Relaxed structures from a DFT study of Cr on Zn's site in ZnO (P63mc)

They can include metastable forms, forms that only their symmetry keeps from distorting, and reference structures, such as a clean host or a free molecule. Many lattices were held, and may come from another functional.

A supercell with the defect (1 Cr, 36 O and 35 Zn atoms, charge +1, net moment 3 μB), relaxed in r2SCAN:
72
Lattice="9.7223 0 0 4.8612 8.4198 0 0 0 10.4402" pbc="T T T"
Zn 3.281 1.855 0.01
Zn 6.488 1.89 0.009
Zn 8.034 4.717 0.025
Zn 11.349 4.721 0.01
Zn 6.48 7.407 0.024
Zn 9.726 7.487 0.006
Zn 12.981 7.48 0.009
O 9.742 1.882 1.824
O 3.236 1.86 1.978
O 6.495 1.868 1.978
O 4.842 4.666 1.97
O 8.085 4.674 1.991
O 11.332 4.678 1.978
O 6.47 7.471 1.991
O 9.72 7.482 1.98
O 12.967 7.496 1.977
Zn 1.631 0.914 2.612
Zn 4.868 0.931 2.616
Zn 8.108 0.938 2.609
Zn 3.227 3.733 2.618
Zn 6.458 3.74 2.62
Zn 9.71 3.761 2.612
Zn 4.848 6.528 2.62
Zn 8.103 6.549 2.624
Zn 11.343 6.555 2.616
O 1.609 0.942 4.581
O 4.869 0.94 4.593
O 8.132 0.953 4.581
O 3.231 3.737 4.594
O 6.476 3.74 4.595
O 9.722 3.729 4.581
O 4.857 6.545 4.594
O 8.106 6.551 4.597
O 11.35 6.553 4.593
Zn 3.245 1.868 5.217
Zn 6.493 1.872 5.216
Zn 4.854 4.673 5.219
Zn 8.097 4.678 5.209
Zn 11.342 4.683 5.217
Zn 6.48 7.48 5.209
Zn 9.727 7.487 5.217
Zn 12.969 7.494 5.216
Zn 9.738 1.879 5.265
O 3.236 1.857 7.208
O 6.493 1.865 7.208
O 4.841 4.665 7.201
O 8.087 4.675 7.195
O 11.328 4.681 7.208
O 6.472 7.471 7.196
O 9.72 7.483 7.198
O 12.964 7.497 7.207
O 9.741 1.882 7.268
Zn 1.645 0.898 7.817
Zn 4.867 0.929 7.817
Zn 8.099 0.933 7.812
Zn 3.224 3.732 7.821
Zn 6.464 3.742 7.819
Zn 9.703 3.781 7.817
Zn 4.853 6.532 7.819
Zn 8.1 6.547 7.814
Zn 11.34 6.556 7.816
O 4.89 0.938 9.805
O 3.194 3.715 9.809
O 6.463 3.742 9.804
O 4.851 6.532 9.803
O 8.113 6.556 9.798
O 11.358 6.573 9.805
O 1.599 0.88 9.853
O 8.21 0.998 9.851
O 9.664 3.754 9.853
Cr 9.788 1.91 10.369
Zn 4.825 4.657 10.432

A supercell with the defect (1 Cr, 96 O and 95 Zn atoms, charge +1, net moment 3 μB), relaxed in r2SCAN:
192
Lattice="12.9631 0 0 6.4815 11.2264 0 0 0 15.6603" pbc="T T T"
Zn 3.278 1.856 0.008
Zn 9.721 1.894 0.005
Zn 11.272 4.734 0.022
Zn 14.59 4.717 0.008
Zn 9.712 7.478 0.001
Zn 12.96 7.5 0.002
Zn 8.115 10.201 0.022
Zn 11.354 10.28 0.001
Zn 14.59 10.294 0.002
Zn 17.843 10.276 0.005
O 12.986 1.884 1.808
O 3.236 1.866 1.975
O 6.486 1.866 1.973
O 9.739 1.875 1.973
O 4.849 4.67 1.971
O 8.093 4.673 1.974
O 11.329 4.68 1.988
O 14.577 4.676 1.976
O 6.474 7.478 1.975
O 9.716 7.481 1.979
O 12.96 7.484 1.979
O 16.202 7.49 1.974
O 8.097 10.277 1.988
O 11.341 10.288 1.979
O 14.59 10.294 1.979
O 17.837 10.302 1.973
Zn 1.635 0.914 2.602
Zn 4.869 0.931 2.614
Zn 8.108 0.938 2.612
Zn 11.351 0.939 2.593
Zn 3.237 3.739 2.618
Zn 6.471 3.739 2.608
Zn 9.704 3.746 2.624
Zn 12.952 3.764 2.602
Zn 4.853 6.541 2.609
Zn 8.095 6.544 2.612
Zn 11.339 6.559 2.623
Zn 14.584 6.557 2.615
Zn 6.476 9.337 2.625
Zn 9.73 9.347 2.623
Zn 12.968 9.358 2.611
Zn 16.209 9.359 2.612
O 1.608 0.942 4.565
O 4.859 0.937 4.59
O 8.111 0.939 4.588
O 11.364 0.948 4.559
O 3.233 3.738 4.591
O 6.478 3.741 4.586
O 9.723 3.74 4.596
O 12.962 3.728 4.565
O 4.858 6.546 4.587
O 8.1 6.547 4.589
O 11.344 6.546 4.597
O 14.583 6.546 4.59
O 6.48 9.357 4.597
O 9.721 9.358 4.597
O 12.966 9.357 4.589
O 16.212 9.361 4.588
Zn 3.237 1.868 5.223
Zn 6.485 1.87 5.219
Zn 9.734 1.868 5.223
Zn 12.968 1.874 5.247
Zn 4.858 4.675 5.22
Zn 8.098 4.676 5.221
Zn 11.346 4.675 5.224
Zn 14.578 4.676 5.223
Zn 6.479 7.481 5.221
Zn 9.72 7.483 5.222
Zn 12.965 7.487 5.223
Zn 16.205 7.487 5.22
Zn 8.101 10.295 5.224
Zn 11.346 10.291 5.223
Zn 14.587 10.293 5.22
Zn 17.827 10.303 5.223
O 3.233 1.867 7.203
O 6.482 1.869 7.2
O 9.733 1.866 7.203
O 12.965 1.872 7.216
O 4.855 4.674 7.2
O 8.101 4.674 7.201
O 11.348 4.672 7.203
O 14.575 4.673 7.203
O 6.478 7.485 7.201
O 9.72 7.483 7.201
O 12.963 7.484 7.202
O 16.202 7.486 7.2
O 8.099 10.298 7.204
O 11.342 10.291 7.201
O 14.586 10.292 7.199
O 17.825 10.302 7.203
Zn 4.86 0.936 7.827
Zn 8.104 0.936 7.827
Zn 3.236 3.74 7.831
Zn 6.478 3.741 7.826
Zn 9.721 3.74 7.827
Zn 4.858 6.546 7.826
Zn 8.098 6.547 7.824
Zn 11.342 6.548 7.824
Zn 14.583 6.548 7.827
Zn 6.479 9.355 7.827
Zn 9.721 9.355 7.824
Zn 12.965 9.356 7.825
Zn 16.206 9.357 7.827
Zn 1.62 0.935 7.854
Zn 11.346 0.937 7.857
Zn 12.962 3.742 7.854
O 1.615 0.937 9.841
O 4.86 0.937 9.812
O 8.109 0.939 9.812
O 11.356 0.943 9.846
O 3.234 3.739 9.818
O 6.477 3.741 9.808
O 9.72 3.741 9.813
O 12.962 3.738 9.841
O 4.857 6.546 9.808
O 8.099 6.547 9.806
O 11.343 6.549 9.807
O 14.584 6.548 9.812
O 6.479 9.354 9.813
O 9.723 9.356 9.807
O 12.967 9.358 9.807
O 16.21 9.36 9.812
Zn 3.248 1.871 10.443
Zn 6.484 1.871 10.431
Zn 9.721 1.875 10.442
Zn 4.859 4.677 10.433
Zn 8.096 4.678 10.429
Zn 11.334 4.685 10.434
Zn 14.587 4.685 10.443
Zn 6.479 7.479 10.429
Zn 9.719 7.483 10.426
Zn 12.962 7.488 10.429
Zn 16.205 7.487 10.431
Zn 8.103 10.28 10.434
Zn 11.345 10.289 10.429
Zn 14.585 10.292 10.432
Zn 17.827 10.287 10.442
Zn 12.972 1.876 10.484
O 3.242 1.862 12.439
O 6.486 1.869 12.417
O 9.732 1.872 12.439
O 4.849 4.671 12.419
O 8.09 4.675 12.414
O 11.328 4.686 12.425
O 14.576 4.683 12.439
O 6.473 7.475 12.414
O 9.713 7.479 12.41
O 12.96 7.487 12.414
O 16.204 7.489 12.417
O 8.102 10.274 12.425
O 11.344 10.287 12.414
O 14.587 10.293 12.417
O 17.83 10.298 12.438
O 12.984 1.883 12.506
Zn 1.652 0.897 13.033
Zn 4.876 0.926 13.038
Zn 8.1 0.933 13.042
Zn 11.337 0.931 13.028
Zn 3.236 3.74 13.045
Zn 6.472 3.74 13.04
Zn 9.705 3.752 13.042
Zn 12.946 3.788 13.033
Zn 4.854 6.542 13.041
Zn 8.095 6.545 13.041
Zn 11.336 6.565 13.038
Zn 14.582 6.566 13.039
Zn 6.482 9.334 13.042
Zn 9.733 9.341 13.038
Zn 12.966 9.357 13.04
Zn 16.201 9.355 13.042
O 4.867 0.926 15.025
O 8.132 0.94 15.028
O 3.199 3.718 15.033
O 6.461 3.733 15.024
O 9.709 3.748 15.026
O 4.843 6.536 15.024
O 8.095 6.545 15.024
O 11.342 6.569 15.021
O 14.578 6.559 15.025
O 6.48 9.339 15.026
O 9.739 9.344 15.021
O 12.977 9.363 15.023
O 16.223 9.378 15.028
O 1.597 0.874 15.074
O 11.445 0.994 15.071
O 12.899 3.753 15.075
Cr 13.024 1.907 15.573
Zn 6.494 1.864 15.655
Zn 4.84 4.665 15.653
Zn 8.073 4.676 15.656
Zn 6.466 7.46 15.657
Zn 16.205 7.499 15.656

A supercell with the defect (1 Cr, 36 O and 35 Zn atoms, charge +1, net moment 3 μB), relaxed in HSE06 with r2SCAN's correction to the forces for the k-mesh:
72
Lattice="9.7644 0 0 4.8822 8.4562 0 0 0 10.4873" pbc="T T T"
Zn 3.29 1.866 0.009
Zn 6.51 1.899 0.007
Zn 8.075 4.733 0.022
Zn 11.398 4.735 0.007
Zn 6.507 7.447 0.023
Zn 9.767 7.519 0.006
Zn 13.037 7.506 0.008
O 9.785 1.89 1.835
O 3.252 1.871 1.986
O 6.522 1.877 1.985
O 4.867 4.688 1.981
O 8.123 4.695 1.999
O 11.384 4.699 1.986
O 6.501 7.504 1.999
O 9.763 7.515 1.991
O 13.025 7.527 1.986
Zn 1.646 0.917 2.623
Zn 4.889 0.936 2.628
Zn 8.136 0.937 2.619
Zn 3.245 3.752 2.629
Zn 6.49 3.758 2.632
Zn 9.755 3.784 2.622
Zn 4.873 6.558 2.632
Zn 8.14 6.578 2.636
Zn 11.392 6.583 2.628
O 1.618 0.945 4.601
O 4.888 0.944 4.615
O 8.162 0.954 4.6
O 9.764 3.747 4.6
O 3.246 3.753 4.615
O 6.505 3.757 4.616
O 4.879 6.574 4.616
O 8.14 6.579 4.619
O 11.398 6.581 4.614
Zn 3.258 1.877 5.241
Zn 6.518 1.881 5.239
Zn 4.875 4.694 5.243
Zn 8.132 4.699 5.234
Zn 11.391 4.703 5.241
Zn 6.508 7.513 5.235
Zn 9.769 7.519 5.242
Zn 13.025 7.523 5.239
Zn 9.777 1.887 5.273
O 3.249 1.866 7.243
O 6.521 1.873 7.24
O 4.866 4.688 7.235
O 8.125 4.696 7.231
O 11.379 4.7 7.242
O 6.502 7.508 7.232
O 9.763 7.515 7.233
O 13.02 7.528 7.24
O 9.781 1.889 7.287
Zn 1.646 0.909 7.85
Zn 8.136 0.938 7.835
Zn 9.747 3.791 7.848
Zn 4.887 0.933 7.852
Zn 3.241 3.75 7.856
Zn 6.495 3.759 7.855
Zn 4.876 6.563 7.855
Zn 8.136 6.576 7.851
Zn 11.389 6.584 7.852
O 6.492 3.758 9.849
O 4.873 6.561 9.849
O 8.144 6.583 9.847
O 1.589 0.894 9.903
O 4.906 0.941 9.852
O 8.25 1.003 9.892
O 3.212 3.734 9.854
O 9.707 3.754 9.899
O 11.404 6.598 9.851
Cr 9.811 1.908 10.437
Zn 4.85 4.679 10.481

A supercell with the defect (1 Cr, 36 O and 35 Zn atoms, charge +1, net moment 3 μB), relaxed in PBEsol with r2SCAN's correction to the forces for the k-mesh:
72
Lattice="9.708 0 0 4.854 8.4074 0 0 0 10.449" pbc="T T T"
Zn 3.273 1.87 0.012
Zn 6.457 1.892 0.01
Zn 8.039 4.705 0.017
Zn 11.345 4.704 0.012
Zn 6.475 7.413 0.017
Zn 12.956 7.449 0.01
Zn 9.71 7.476 0.015
O 9.721 1.875 1.812
O 3.23 1.863 1.975
O 6.483 1.866 1.973
O 4.842 4.663 1.97
O 8.08 4.664 1.98
O 11.319 4.667 1.975
O 6.462 7.467 1.98
O 9.707 7.472 1.986
O 12.949 7.483 1.973
Zn 1.646 0.907 2.625
Zn 4.857 0.931 2.623
Zn 8.071 0.922 2.626
Zn 3.231 3.733 2.626
Zn 6.454 3.737 2.625
Zn 9.699 3.773 2.625
Zn 4.846 6.522 2.625
Zn 8.09 6.538 2.624
Zn 11.326 6.541 2.623
O 1.609 0.941 4.582
O 4.859 0.941 4.596
O 8.11 0.947 4.584
O 3.229 3.733 4.598
O 6.471 3.736 4.597
O 9.708 3.726 4.582
O 4.852 6.54 4.597
O 8.091 6.54 4.596
O 11.334 6.541 4.596
Zn 3.24 1.868 5.228
Zn 6.477 1.872 5.227
Zn 4.851 4.67 5.223
Zn 8.087 4.674 5.222
Zn 11.327 4.676 5.228
Zn 6.472 7.47 5.222
Zn 9.712 7.477 5.218
Zn 12.949 7.477 5.227
Zn 9.718 1.875 5.25
O 3.228 1.857 7.218
O 6.48 1.862 7.217
O 9.718 1.874 7.244
O 4.841 4.663 7.203
O 8.084 4.666 7.208
O 11.313 4.668 7.218
O 6.465 7.469 7.208
O 9.706 7.471 7.197
O 12.943 7.482 7.217
Zn 1.629 0.911 7.813
Zn 4.854 0.923 7.823
Zn 8.087 0.931 7.8
Zn 3.229 3.731 7.827
Zn 6.458 3.738 7.826
Zn 9.694 3.756 7.813
Zn 4.849 6.524 7.826
Zn 8.092 6.539 7.821
Zn 11.318 6.543 7.823
O 4.87 0.934 9.812
O 3.205 3.72 9.812
O 6.465 3.736 9.809
O 4.85 6.534 9.809
O 8.101 6.546 9.805
O 11.333 6.554 9.812
O 1.536 0.941 9.871
O 8.219 1.009 9.864
O 9.673 3.664 9.871
Cr 9.738 1.886 10.423
Zn 4.834 4.66 10.444
